Computed values

[r2SCAN+rVV10] TeO₂ (Cmc2₁): V/N = 15.0 Å³ per atom [experiment: TeO2 (P41212): volume 14.70 Å³/atom (diffraction)]
[r²SCAN] L12 CoPd₃: V/N = 14.3 Å³ per atom
[r2SCAN+rVV10] TaNi₂TeSe (Pnma), (001) slab, spin-paired calculation: surface energy γ = 0.19 J m⁻²
[HSE06] TlI₂ (P2₁/c): theoretical bandgap = 1.74 eV
[r2SCANh] BaAu₂SiS₄ (C222₁): net magnetization = 0.00 μB/atom
[Boltzmann equation in PET-MAD, on a structure that the potential relaxed and DFT didn't] BePd₂S₃ (I4̄m2), temperature: 300: off-diagonal fraction κ_OD/κ_L at 300 K (phonon Boltzmann transport, MLFF) = 0.13 %, fractional four-phonon scattering rate Γ_4/Γ_tot of heat-carrying phonons at 300 K from the Boltzmann transport equation (BTE) using an ML interatomic potential = 7.5 %, Λ_50 at 300 K (phonon BTE, MLIP) = 150.5 nm, κ_ph(300 K) along a from Boltzmann transport with a machine-learned force field = 46.08 W/m·K, bb component of the lattice thermal conductivity tensor at 300 K (BTE with MLIP force constants) = 46.08 W/m·K, κ_L along c at 300 K (MLIP-BTE) = 19.27 W/m·K
[Boltzmann equation in r2SCAN+U] VF2 (Pmn21), temperature: 300 (remark: without scattering by spins): directionally averaged κ_L at 300 K (BTE, r2SCAN+U) = 7.59 W/m·K, smallest principal value of the r2SCAN+U lattice thermal conductivity tensor at 300 K = 3.07 W/m·K, r2SCAN+U anisotropy ratio (max/min) of the lattice thermal conductivity at 300 K = 4.7
[r²SCAN] PdS (P4₂/mmc), (100) slab: surface energy γ = 0.87 J m⁻²
[HSE06] CuVF4 (P21/c): theoretical bandgap = 0.23 eV
[r²SCAN] Bi₃Ti₃O₁₁ (Pn3̄): V/N = 11.8 Å³ per atom
[r2SCAN+U] Cu₂ZnTi₂Ta₂O₁₂ (Pnn2): net magnetization = 0.00 μB/atom
[r2SCAN+rVV10] chalcopyrite CdSnAs2 (I-42d): bulk modulus = 58 GPa